Computed values

InCdAg4 (F-43m, cubic) by r2SCAN meta-GGA => mean atomic volume 19.7 Å³ per atom
ScTeS (Cmcm) by r2SCAN+rVV10 => mean atomic volume 24.9 Å³ per atom
V2TiC (Cmcm, orthorhombic) by r2SCAN meta-GGA => mean atomic volume 11.5 Å³ per atom
In3La2Ca (P-3m1, trigonal) by r2SCAN meta-GGA => mean atomic volume 30.2 Å³ per atom
B2 MoTa by r2SCAN meta-GGA => mean atomic volume 16.6 Å³ per atom
LaCa2N (P4/nmm, tetragonal) by r2SCAN meta-GGA => mean atomic volume 29.2 Å³ per atom
Cu2TlTe2 (I4/mmm, tetragonal) by r2SCAN+rVV10 => mean atomic volume 24.3 Å³ per atom
Nb3CaO6 (Immm, orthorhombic) by r2SCAN meta-GGA => mean atomic volume 12.2 Å³ per atom
Zr3CN2 (P-3m1, trigonal) by r2SCAN meta-GGA => mean atomic volume 12.4 Å³ per atom
HfTiO4 (P21212) by r2SCAN meta-GGA => mean atomic volume 11.2 Å³ per atom
InCa2PN4 (P21, monoclinic) by r2SCAN meta-GGA => mean atomic volume 13.5 Å³ per atom
Ga4GeSb2Te (I-42m, tetragonal) by r2SCAN+rVV10 => mean atomic volume 27.4 Å³ per atom
Ta2Zn4O9 (P-3c1, trigonal) by HSE06 hybrid DFT => mean atomic volume 11.0 Å³ per atom
RuCoSrO5 (C2/c, monoclinic) by r2SCAN+U => mean atomic volume 12.9 Å³ per atom
Sn4Zn2Li3 (P63/mmc, hexagonal) by r2SCAN+rVV10 => mean atomic volume 21.3 Å³ per atom; vs experiment: volume = 21.82 Å³/atom (293 K, diffraction)
SnNa4Se4 (P-421c, tetragonal) by r2SCAN+rVV10 => mean atomic volume 26.4 Å³ per atom
VTiGeC (P-3m1, trigonal) by r2SCAN meta-GGA => mean atomic volume 12.5 Å³ per atom
NdGeSi (Imma) by r2SCAN meta-GGA => mean atomic volume 21.9 Å³ per atom
Sr2CdP2 (Cmc21) by r2SCAN+rVV10 => mean atomic volume 26.7 Å³ per atom
Bi4Ba8OF2 (I4/mmm, tetragonal) by r2SCAN+rVV10 => mean atomic volume 34.9 Å³ per atom
V2Cu2CaO8 (P21/c, monoclinic) by r2SCAN+U => mean atomic volume 13.0 Å³ per atom
Zn2Au5Ag5 (C2/m, monoclinic) by r2SCAN meta-GGA => mean atomic volume 16.9 Å³ per atom
Pt3NiSi4 (P21/m, monoclinic) by r2SCAN meta-GGA => mean atomic volume 14.3 Å³ per atom
AlHg2AgS4 (I-42m, tetragonal) by HSE06 hybrid DFT => mean atomic volume 23.6 Å³ per atom